crystal; space group; system; theory; remark; atomic volume [A^3/atom]; expt.
RuCoAs; Pnma; -; PBE; -; 13.1; -
InGaP2; P3m1; -1.6% uniaxial strain along [0001]; PET-OMat-S+D3(BJ) (machine-learned potential); -; 22.6; -
TiNbMoSi6; P2; (001) plane strained biaxially by +1.5%; PBEsol; -; 14.1; -
ordered Ta0.5Nb0.5P; P3m1; -; PBE; -; 19.6; -
Hg2Zn5S6Te; R3m; -; SevenNet-l3i5 (machine-learned potential); -; 23.4; -
cubic Laves phase NbCo2; -; (001) plane strained biaxially by -2%; PET-MAD-S 1.6 (machine-learned potential); -; 12.1; unstrained NbCo2 (Fd-3m): volume 12.95 Å³/atom (diffraction)
Ni3Pd3Sn2; Pmm2; -; PET-OMat-S (machine-learned potential); -; 14.8; -
ordered Na1.5Li0.5ZnS2; Imm2; -; LDA; -; 18.5; -
rutile NiF2; P42/mnm; +3% biaxial strain in the (001) plane; PBE; doubtful; 11.5; unstrained NiF2 (P42/mnm): volume 11.11 Å³/atom (diffraction)
CdHgAsI; R3m; -; PBE; -; 35.4; -
Mo2S3Te; Imm2; -; PBE+D3(BJ); -; 19.1; -
YSc2Ga2N5; R-3m; -; PET-OMat-S (machine-learned potential); -; 11.5; -
β-quartz GeO2; -; under 9 GPa pressure; rigid-ion Morse (force field); doubtful: it relaxed to a cell whose proportions differ from the given one's by over 8%; 15.9; GeO2 (P42/mnm) at ambient pressure: volume 9.26 Å³/atom (diffraction)
CdI2-type SnSe2; -; -; PBE+D3(BJ); -; 25.6; volume 25.64 Å³/atom (diffraction)
Ti; Fm-3m; -; r2SCAN; -; 17.4; Ti (P63/mmc): volume 17.64 Å³/atom (diffraction)
La4Y2O9; C2/m; -; MACE-MPA-0+D3(BJ) (machine-learned potential); -; 15.3; -
ScTlSe2; R-3m; -; PBEsol; -; 25.0; -
MnNbBi2; P-3m1; -; PET-OMat-S (machine-learned potential); -; 23.9; -
WTi; Imma; -; PET-OMat-S (machine-learned potential); -; 16.4; -
Ba2YTaF12; C222; -; PBEsol; -; 15.3; -
Ce2TiO6; P-3m1; -; MACE-MPA-0+D3(BJ) (machine-learned potential); -; 12.0; -
hexagonal Na3Sb; -; (0001) plane strained biaxially by -1.5%; PBEsol; -; 28.0; unstrained Na3Sb (P63/mmc): volume 29.48 Å³/atom (diffraction)
MnFeAlSb; P21; +3% uniaxial deformation along [001]; PBE; -; 15.0; -
bcc In; -; -; r2SCAN; -; 26.8; In (I4/mmm): volume 25.49 Å³/atom (diffraction)
MoSn3S8; R-3m; -; PBE; -; 24.0; -
rock-salt InAs; Fm-3m; -; GFN1-xTB (tight binding); -; 19.5; InAs (F-43m): volume 27.79 Å³/atom (diffraction)
Pb4ZnSe5; I4/mmm; -; GFN1-xTB (tight binding); -; 25.5; -
MoO3-II; -; +0.5% uniaxial deformation along [010]; LDA; -; 11.9; unstrained MoO3 (Pnma): volume 12.69 Å³/atom (diffraction)
Sm2NiPtO6; P21/c; -; PBE+U; -; 12.2; -
ordered ZnS0.4Se0.4Te0.2; I-4m2; -; Stillinger-Weber (force field); -; 22.9; -
ordered Sc0.75In0.25N; R-3m; (0001) plane strained biaxially by +0.8%; PBE; -; 12.1; -
BeAu; Pm-3m; -; PBEsol; -; 12.6; BeAu (P213): volume 12.71 Å³/atom (diffraction)